First-principles data

Q: What does the learned potential PET-MAD, at its own relaxed structure and not DFT's give for HgIn2S4 (I-4)?
A: The volume by a learned potential is 26.25 Å³ per atom, the formation energy by a learned potential is -0.602 eV per atom and the energy above rivals by a learned potential is 37 meV per atom.
In the lab, HgIn2S4 (Fd-3m) shows a volume of 22.57 Å³/atom (diffraction).

Q: What does the learned potential PET-MAD, at its own relaxed structure and not DFT's give for Pd2HgIn (Pmmm)?
A: The volume by a learned potential is 17.55 Å³ per atom, the formation energy by a learned potential is -0.411 eV per atom and the energy above rivals by a learned potential is 31 meV per atom.

Task: estimate the the learned potential PET-MAD, at its own relaxed structure and not DFT's result for BaPd₃Pb₂ (P6/mmm, no. 191).
Answer: volume by a learned potential 23.77 Å³ per atom, formation energy by a learned potential -0.498 eV per atom and energy above rivals by a learned potential 7 meV per atom

Task: estimate the the learned potential PET-MAD, at its own relaxed structure and not DFT's result for Li2Ag2GeS4 (Ibam).
Answer: volume by a learned potential 26.55 Å³ per atom, formation energy by a learned potential -0.658 eV per atom and energy above rivals by a learned potential 79 meV per atom